When Ba2Te3O8 (space group C2/c, #15) is calculated with r2SCAN+rVV10, the V/N is 24.2 A^3/atom.

When Li2SrSe2 (space group P-3m1, #164) is calculated with r²SCAN, the V/N is 23.2 A^3/atom.

When MgPdPt3 (space group P2_1/m, #11) is calculated with r²SCAN, the V/N is 15.3 A^3/atom.

When Ca(ClO2)2 (Ccce) is measured, the volume is 14.84 Å³/atom (293 K, diffraction). We ran r2SCAN+rVV10 on Ca(ClO2)2 (space group Ccce, #68) and found that its V/N is 14.0 A^3/atom.

Experiment gives Ag3Co(NH3)2(CN)6 (C2/c) a volume of 14.94 Å³/atom (diffraction). When Ag3Co(NH3)2(CN)6 (space group C2/c, #15) is calculated with r2SCAN+rVV10, the V/N is 13.8 A^3/atom.

When InGaS2 (space group I4/mcm, #140) is calculated with r²SCAN, the V/N is 23.5 A^3/atom.

We ran r2SCAN+U+rVV10 on CsIn2CrCl6 (space group Pmn2_1, #31) and found that its V/N is 28.5 A^3/atom.

We ran r²SCAN on Y4W2Zn3C3 (space group C2/c, #15) and found that its V/N is 17.3 A^3/atom.

We ran r²SCAN on Ni2SiP (space group Pmmn, #59) and found that its V/N is 12.4 A^3/atom.

When GdSbAt6 (space group C2) is calculated with r2SCAN+rVV10, the V/N is 45.2 A^3/atom.

We ran r²SCAN on Y4PdPS2 (space group P2/m, #10) and found that its V/N is 22.4 A^3/atom.

When CsSb2 (space group C2/m) is calculated with r2SCAN+rVV10, the V/N is 39.7 A^3/atom.

We ran r2SCAN+U on MgCo4P12O36 (space group P1) and found that its V/N is 12.0 A^3/atom.

We ran r²SCAN on MnIn5 (space group I4/mcm, #140) and found that its V/N is 24.1 A^3/atom.

We ran r2SCAN+rVV10 on RbCeMgTe3 (space group Cmcm, #63) and found that its V/N is 37.3 A^3/atom.

In the lab, Ag6Mo2O7ClF3 (P3m1) shows a volume of 14.97 Å³/atom (diffraction). When Ag6Mo2O7ClF3 (space group P3m1, #156) is calculated with r²SCAN, the V/N is 14.9 A^3/atom.